Task: estimate the RPBE result for an atomically thin sheet of ScSbSeTe2 (remark: doubtful).
Answer: electron affinity 4.69 eV

Task: estimate the LDA result for KHgAs3O6 (space group R3, #146) (remark: doubtful).
Answer: mean electron effective mass 0.73 electron masses

Task: estimate the PBE+U result for ordered Cd0.5Mg0.5F2 (space group Cmmm, #65).
Answer: volume 13.7 Å³ per atom

Q: What does GGA-PBE give for In4AsN3 (space group P-43m, #215) (+0.75% uniaxial strain along [111])?
A: The lattice constant a is 5.332 Å, the density is 6.313 g/cm³, the mean distance to the nearest neighbour is 2.279 Å, the shortest distance from N to its first shell of neighbours is 2.243 Å, the longest distance from N to its first shell of neighbours is 2.250 Å and the mean transverse strain is -0.202 %.

Task: estimate the SCAN result for zinc blende InP (space group F-43m, #216) (-4.5% biaxial strain in the (001) plane).
Answer: lowest optical phonon at the zone centre (negative if imaginary) 307.3 cm⁻¹

Task: estimate the GGA-PBEsol result for wurtzite Si0.5Ge0.5 (space group P63mc, #186).
Answer: longitudinal speed of sound in a polycrystal 6.233 km/s, transverse speed of sound in a polycrystal 3.687 km/s and elastic Debye temperature 437.6 K

Q: What does r²SCAN give for 1T-PtSe2 (space group P-3m1)?
A: The density of states within about 0.2 eV of the Fermi level is 0.199 states/eV per atom and the mean Fermi velocity is 4.700 10⁵ m/s.

Task: estimate the HSE result for Zr2HfTiO8 (space group P1) (+1% biaxial strain in the (100) plane).
Answer: calculated smallest direct gap 4.661 eV

Task: estimate the rigid-ion Morse (force field) result for MgZn5O6 (space group R3, #146) (+1% biaxial strain in the (0001) plane).
Answer: energy relative to the unstrained cell 1.189 meV/atom and mean in-plane stress, positive in tension 1.601 GPa

Task: estimate the GGA-PBEsol result for PbSrTi2O6 (space group P4/mmm) (on the lattice of BaSrTi2O6).
Answer: calculated smallest direct gap 1.601 eV

Q: What does PET-OMAD-S (machine-learned potential) give for WMoN2 (space group P-3m1)?
A: The energy relative to the P-6m2 order with 12% unlike pairs is -4.697 meV/atom.

Q: What does PBE0@PBE give for Cs2NaYF6 (space group Fm-3m)?
A: The calculated smallest direct gap is 10.60 eV.

In the lab, unstrained ZnO (P63mc) shows a highest zone-centre phonon of 551.7 cm⁻¹ (single crystal, 10 K, inelastic neutron scattering).
Task: estimate the PET-OMat-S (machine-learned potential) result for ZnO (space group F-43m) (+1.5% uniaxial strain along [111]) (remark: without LO-TO splitting).
Answer: highest zone-center phonon frequency 357 cm⁻¹

Task: estimate the LDA result for AlBN2 (space group P3m1, #156) (remark: doubtful: it includes the strain energy of another functional's geometry).
Answer: formation energy -0.95 eV per atom

Q: What does HSE give for an atomically thin sheet of ZrSe2?
A: The electron affinity is 4.95 eV.

Task: estimate the GGA-PBEsol result for Ag3Se2 (space group P-421m).
Answer: density of states within about 0.2 eV of the Fermi level 0.846 states/eV per atom

Measurements on MgTi2O5 (Cmcm) find a volume of 11.37 Å³/atom (diffraction).
Q: What does MACE-MPA-0 (machine-learned potential) give for pseudobrookite MgTi2O5?
A: The volume is 11.7 Å³ per atom.

In the lab, TiO2 (P42/mnm) shows a smallest direct gap of 3.2 eV (rutile).
Q: What does SCAN give for rutile TiO2 (space group P42/mnm, #136)?
A: The calculated smallest direct gap is 2.217 eV.

Q: What does GGA-PBEsol give for CaAl2Si2 (space group P-3m1, #164) (on the lattice of SrAl2Si2)?
A: The density of states within about 0.2 eV of the Fermi level is 0.126 states/eV per atom, the Drude plasma energy (in the basal plane) is 1.968 eV, the resistivity times mean free path, ρλ (mean over directions) is 83.17 10⁻¹⁶ Ω m², the resistivity times mean free path, ρλ (in the basal plane) is 64.47 10⁻¹⁶ Ω m² and the resistivity times mean free path, ρλ (along c) is 198.0 10⁻¹⁶ Ω m².

Q: What does rev-vdW-DF2 give for CaCuP (space group P63/mmc, #194) (-3% uniaxial strain along [0001])?
A: The density of states within about 0.2 eV of the Fermi level is 0.122 states/eV per atom.

Q: What does GGA-PBEsol give for NaPF6 (space group R-3, #148)?
A: The shear modulus (Hill average) is 9.11 GPa, the Young's modulus (Hill average) is 20.69 GPa, the elastic constant C11 is 19.25 GPa, the elastic constant C12 is -2.89 GPa and the elastic constant C13 is 9.15 GPa.

Q: What does LDA give for GaBN2 (space group P-62m) (at 1 GPa)?
A: The hole mass (harmonic mean over directions) is 1.088 m_e.

Q: What does r²SCAN give for ordered GeSe0.5Te0.5 (space group P4/mmm, #123) (at 1.5 GPa)?
A: The calculated band gap is 0.00 eV.

In experiments on AlN (hexagonal), the band gap is 6.2 eV (300 K, direct).
Q: What does HSE06@PBE give for AlN (space group P63/mmc, #194)?
A: The calculated band gap is 6.21 eV.

Task: estimate the PBE+D3(BJ) result for ordered Ga0.5Al0.5BN2 (space group P3m1, #156).
Answer: density of states within about 0.4 eV of the Fermi level 0.271 states/eV per atom

When CO2 (Pa-3) at ambient pressure is measured, the volume is 14.82 Å³/atom (150 K, diffraction).
Task: estimate the LDA result for CO2 (space group P6222, #180) (at 9 GPa).
Answer: volume 7.7 Å³ per atom

Task: estimate the r²SCAN result for NaNbN2 (space group R-3m, #166) (+1% biaxial strain in the (0001) plane).
Answer: strain normal to the (0001) plane -0.387 %

Task: estimate the Stillinger-Weber (force field) result for Zn3SSeTe (space group Cm, #8) (-0.8% uniaxial strain along [010]).
Answer: volume 23.7 Å³ per atom

Task: estimate the GGA-PBEsol result for ScYAl2O6 (space group R3, #146).
Answer: calculated smallest direct gap 4.740 eV

Q: What does SCAN give for a sheet of Ge2PBr (-2.4% uniaxial strain along a shortest lattice vector)?
A: The ionization potential is 5.68 eV.

Q: What does GGA-PBE give for IrCoGeSi (space group P21, #4) (-0.75% uniaxial strain along [100])?
A: The energy relative to the unstrained cell is 0.328 meV/atom and the uniaxial stress, positive in tension is -1.057 GPa.

Q: What does HSEsol give for rock salt BaTe (space group Fm-3m, #225)?
A: The calculated band gap is 2.26 eV.